Calculated properties

r2SCAN+rVV10 gives FePt₃ in P4/mmm, No. 123 a density of states within about 0.4 eV of the Fermi level of 0.687 states/eV per atom and a largest spin moment on one atom of 3.613 μB. When FePt3 (Pm-3m) is measured, the ordered moment is 3.3 μB (for Fe, neutron diffraction).

HISS gives the (110) surface plane of MgAl₂GeO₆ in C2/c, No. 15 (12.5 Å film) (remark: doubtful: it includes the strain energy of another functional's geometry) a surface energy of 1.08 J/m2.

DFT (r2SCAN) gives the (001) surface plane of CoRuP₂ in P2₁/m, No. 11 (11.5 Å film) (remark: doubtful) a density of states within about 0.2 eV of the Fermi level of 0.441 states/eV per atom.

DFT-PBEsol gives Mg₃Ga in Pm-3m, No. 221 a density of states within about 0.2 eV of the Fermi level of 0.389 states/eV per atom and a mean Fermi velocity of 10.34 10⁵ m/s.